compound; space group; system; method; remark; result; experiment
In5Ga2Sb7; R3m; -; SevenNet-0 (machine-learned potential); -; "isotropic shear modulus μ (Hill approximation) 12.70 GPa; E_Hill 34.18 GPa; elastic constant C11 54.10 GPa; elastic constant C12 28.45 GPa; elastic constant C13 27.06 GPa; elastic constant C33 58.49 GPa"; -
(10-10)-oriented TaW2 surface; No. 164; 7.9 Å film; WC; doubtful: it includes the strain energy of another functional's geometry; E_surf 3.73 J m⁻²; -
(1 1 0)-oriented delta′-dititanium nitride surface; -; 7.3 Å film; GGA-PBE; -; work function Φ 3.16 eV; -
WMo3S8; Pmm2; neutral Mo vacancy (site 2 of 3), 24-atom cell, from the pure elements; DFT-LDA; doubtful: it includes the strain energy of another functional's geometry; defect formation energy 6.93 eV; -
(1 0 0)-oriented ordered InTe0.5S0.5 surface; No. 31; 4.3 Å film; GGA-PBE; -; electron affinity 4.36 eV; -
NiSiAs; No. 216; -; PET-OMat-S (machine-learned potential); doubtful: the cell is unstable against strain in DFT; bulk elastic modulus 130 GPa; -
(1 1 0)-oriented zinc blende gallium bismide surface; No. 216; 6.7 Å film; RPBE; doubtful: it includes the strain energy of another functional's geometry; E_surf 0.22 J m⁻²; -
AlGa3In4N8; No. 81; neutral vacancy on the nitrogen sublattice (next to 1 Al, 2 Ga and 1 In), 32-atom cell, from the pure elements; GGA-PBEsol; -; defect formation energy 3.03 eV; -
(1 1 0)-oriented InTlK2 surface; No. 216; 8.7 Å film; GGA-PBE; doubtful; D(E) averaged from about 0.2 eV below to about 0.2 eV above E_F 0.638 states/eV per atom; -
titanium monoaluminide (TiAl); No. 187; (11-20) face, 7.1 Å film; GGA-PBE; doubtful: it includes the strain energy of another functional's geometry; E_surf 1.55 J m⁻²; -
(11-20)-oriented Bi2AgCoY2 surface; No. 160; 7.0 Å film; GGA-PBEsol; -; theoretical band gap 0.00 eV; -
CuCo2; No. 12; -; GGA-PBE; -; net spin moment 1.06 Bohr magnetons per atom; -
InScYN3; -; thin (010)-oriented layer, about 7 Å thick (on the ordered crystal's own axes); LAK; -; IP 4.09 eV; -
AlGaSc2O6; No. 146; neutral antisite gallium on the scandium sublattice (site 1 of 2), 40-atom cell; GGA-PBEsol; -; "average outward movement of the atoms coordinating the defect site -0.063 Å; maximum atomic displacement in the host lattice 0.107 Å"; -
zircon-type ScPO4; I41/amd; -; SevenNet-0+D3(BJ) (machine-learned potential); -; formation energy per atom -3.02 eV per atom; -
HgZn4Se3Te2; R3m; (11-20) surface, 6.2 Å film; DFT-LDA; -; electron affinity 3.90 eV; -
CuPt-ordered In0.5Ga0.5As; -; magnesium incorporated on the indium sublattice, 1 in 7; GGA-PBEsol; doubtful; energy of substitution 0.10 eV; -
(1 1 0)-oriented ordered Sc0.5Al0.5N surface; No. 123; 12.9 Å film; GGA-PBEsol; -; E_surf 1.16 J m⁻²; -
(0 0 1)-oriented Al3Ag surface; No. 12; 14.4 Å film; GGA-PBEsol; -; E_surf 1.05 J m⁻²; -
MgScAlO4; R3m; (11-20) surface, 4.9 Å film; GGA-PBE; -; electron affinity 2.13 eV; -
orthorhombic Ag2SO4; Fddd; -; DFT-LDA; doubtful: it includes the strain energy of another functional's geometry; formation energy per atom -0.98 eV per atom; formation enthalpy -716 kJ/mol, or -1.06 eV/atom (298.15 K, evaluated thermochemical table)
HfZrS4; P2/m; sheet, 2 layers; optB88-vdW; -; cleavage energy E_cl 0.42 J m⁻²; -
Ga2InSc3N6; No. 10; -; GGA-PBE; doubtful: it includes the strain energy of another functional's geometry; formation energy referenced to the P2/m phases of ScInN2 and ScGaN2 23.79 meV atom⁻¹; -
H4NF; No. 186; neutral vacancy on the fluorine sublattice, 36-atom cell; PBE+D3(BJ); -; "theoretical maximum bandgap in the neighbourhood of the Fermi energy 5.101 eV; theoretical occupied-unoccupied gap 0.000 eV"; -
Sc2CSe; No. 160; -; r²SCAN; -; V/N 21.2 Å3/atom; -
Ti8Li3O16; No. 115; neutral vacancy on the oxygen sublattice (site 2 of 4), 27-atom cell, from the pure elements; GGA-PBE; doubtful: it includes the strain energy of another functional's geometry; defect formation energy 5.53 eV; -
(11-20)-oriented NbSiC2 surface; No. 160; 9.6 Å film; GGA-PBEsol; -; D(E) averaged from about 0.2 eV below to about 0.2 eV above E_F 0.322 states/eV per atom; -
Mo3WS4Se4; No. 156; neutral antisite selenium on the sulfur sublattice (site 2 of 4), 36-atom cell; PBE+D3(BJ); -; "average outward movement of the atoms coordinating the defect site 0.041 Å; maximum atomic displacement in the host lattice 0.046 Å"; -
demicheleite-(I) (BiSI); Pnma; -; DFT-LDA; -; effective mass of electrons 0.27 m_e; -
MgSr2B2O6; No. 12; -; GGA-PBEsol; -; theoretical lowest direct bandgap 4.426 eV; optical gap 7.21 eV (single crystal, UV cut-off edge in transmission)
VAlC2; No. 186; -; MACE-MPA-0 (machine-learned potential); -; V/N 11.8 Å3/atom; -
TaVC2; No. 123; -; GGA-PBEsol; -; Debye temperature Θ_D from the average sound velocity 706.3 K; -